| Compound | Space group | Case | Method | Result | experimental value |
|---|---|---|---|---|---|
| ordered Zr₀.₅Ti₀.₅S₂ | P2₁/m, monoclinic | neutral S vacancy defect (next to 1 Ti and 2 Zr), 24-atom simulation cell, with respect to the elemental phases | DFT-PBEsol | E_f 2.26 eV | - |
| carborundum | Pm, monoclinic | - | PET-OMat-S (machine-learned potential) | atomic volume 11.1 Å³/atom | SiC (24-layer polytype, R3m): volume = 10.37 Å³/atom (diffraction) |
| wurtzite GaAs | P63mc | neutral Ga interstitial, 36-atom cell | DFT-PBEsol | largest host-atom relaxation distance 0.123 Å | - |
| scheelite-type zirconium orthogermanate | - | - | PET-OMat-S (machine-learned potential) | atomic volume 10.8 Å³/atom | volume = 10.41 Å³/atom (diffraction) |